Simulation summary

At the PET-OMat-S (machine-learned potential) level, NbRuNiSi2 (I-4m2) shows a lowest optical phonon at the zone centre (negative if imaginary) of 99.71 cm⁻¹.

At the PBE0 level, GeO2 (I41/amd) shows a theoretical smallest direct gap of 5.684 eV. Measurements on GeO2 (rutile, P42/mnm) find a band gap of 4.6 eV.

According to revTPSS, Cs2PbSnBr6 (Fm-3m) (-0.8% uniaxial strain along [001]) has a hole mass (harmonic mean over directions) of 0.109 m_e.

According to rev-vdW-DF2, a 2D form of Sn2SeS (at the lattice parameters of Ge2SeS) has an electron affinity of 3.39 eV.

At the GGA-PBE level, RuAl2 (I4/mmm) (at 8 gigapascals) shows a lowest optical phonon at the zone centre (negative if imaginary) of 268.8 cm⁻¹.

At the HSE06@PBE level, SnSiO4 (P2) (at 3 GPa) shows a theoretical band gap of 3.85 eV.

According to SevenNet-l3i5 (machine-learned potential), NaAgPdH4 (P4/nmm) has a highest zone-centre vibration of the computed cell of 1719 cm⁻¹ and an energy relative to the I-4m2 order of 5.556 meV/atom.

According to MACE-MPA-0+D3(BJ) (machine-learned potential), GeSiO4 (F-43m) has a volume of 19.1 Å³/atom.

At the HSE06@PBE level, Ge2SeS (Pmc21) ((001) in-plane biaxial strain of -1.2%) shows a theoretical smallest direct gap of 1.525 eV. In experiments on unstrained Ge2SeS (alloy, Pnma), the smallest direct gap is 1.38 eV (polarised absorption and photoreflectance).

According to PET-MAD-S 1.6 (machine-learned potential), InAl2BP4 (R3m) (on the lattice of InAl2BAs4) has a lowest optical phonon at the zone centre (negative if imaginary) of 65.64 cm⁻¹.

At the GFN1-xTB (tight binding) level, HfTi3N4 (C2/m) (+2.4% biaxial strain in the (100) plane) shows an energy relative to the unstrained cell of 12.93 meV/atom and a mean in-plane stress, positive in tension of 7.997 GPa.

According to GGA-PBE, Li2Ni3NbO8 (P63mc) (-1.5% biaxial strain in the (0001) plane) (remark: doubtful: the average over energy may be far from the value at the Fermi level itself, and can even change the other way) has a density of states within about 0.4 eV of the Fermi level of 0.375 states/eV per atom and a spin polarisation near the Fermi level of 85.97 %.

At the GGA-PBEsol level, In2GaAl3N6 (Cm) (+1.2% uniaxial strain along [100]) shows a volume of 12.2 Å³/atom.

According to GGA-PBE, LaGdCuO4 (I4mm) ((001) in-plane biaxial strain of -0.75%) (remark: doubtful) has a density of states within about 0.2 eV of the Fermi level of 0.112 states/eV per atom and a spin polarisation near the Fermi level of 8.12 %.

At the GGA-PBE level, KYS2 (R-3m) shows a volume of 26.2 Å³/atom. Experiment gives it a volume of 25.54 Å³/atom (293 K, diffraction).

At the GGA-PBE level, In4Al2P3As3 (P3m1) shows a lowest optical phonon at the zone centre (negative if imaginary) of 33.44 cm⁻¹.